As measured, Bi2WO6 (Pca21) has a volume of 13.53 Å³/atom (296 K, diffraction).
Task: estimate the r2SCAN+D4 result for Bi2WO6 (Pca21).
Answer: V/N 13.6 Å3/atom

When Ag2Te (P21/c) is measured, the volume is 22.56 Å³/atom (297 K, diffraction).
Task: estimate the r2SCAN+rVV10 result for β-Ag2Te (No. 14).
Answer: V/N 22.5 Å3/atom

In experiments on Tc (P63/mmc), the volume is 14.30 Å³/atom (diffraction).
Q: What does revPBE+D3 give for hexagonal close-packed Tc?
A: The V/N is 13.9 Å3/atom.

When NTi (Fm-3m) is measured, the volume is 9.49 Å³/atom (diffraction).
Q: What does vdW-DF2 give for NTi?
A: The V/N is 10.1 Å3/atom.

Q: What does HSE06+D3 give for FeGe(OH)6 (P1) (remark: D3 may have made this false)?
A: The V/N is 7.4 Å3/atom.

Task: estimate the DFT (PBE) result for AlC3Nb4 (No. 194).
Answer: V/N 13.0 Å3/atom

Measurements on GaMn2V (Fm-3m) find a volume of 14.15 Å³/atom (diffraction).
Task: estimate the PET-OMATPES (a learned potential that was trained on r2SCAN), at its own relaxed structure and not DFT's result for L21 GaMn2V.
Answer: V/N 13.8 Å3/atom

Q: What does BEEF-vdW give for CsCl-type BrCs (No. 221)?
A: The V/N is 44.3 Å3/atom.

Task: estimate the r2SCAN-L result for Fe2P-type GePt2.
Answer: V/N 15.9 Å3/atom

Q: What does vdW-DF-cx give for cubic perovskite CsCaCl3 (Pm-3m)?
A: The V/N is 30.9 Å3/atom.

As measured, AuEr (Pm-3m) has a volume of 21.94 Å³/atom (diffraction).
Task: estimate the DFT (PBEsol) result for CsCl-type AuEr.
Answer: V/N 21.6 Å3/atom

Experiment gives Co2MnSn (Fm-3m) a volume of 13.57 Å³/atom (diffraction).
Task: estimate the BEEF-vdW result for full-Heusler Co2MnSn.
Answer: V/N 13.6 Å3/atom

Q: What does HSE06+D3 give for Eu (No. 229)?
A: The V/N is 44.6 Å3/atom.

In experiments on BFe14Y2 (P42/mnm), the volume is 13.54 Å³/atom (diffraction).
Task: estimate the MS2 result for BFe14Y2 (No. 136).
Answer: V/N 13.0 Å3/atom

Experiment gives S2Th (Pnma) a volume of 22.29 Å³/atom (diffraction).
Q: What does rVV10 give for PbCl2-type S2Th?
A: The V/N is 23.2 Å3/atom.

Q: What does HSE06 hybrid DFT give for RbCuZrSe3 (Cmcm)?
A: The V/N is 25.8 Å3/atom.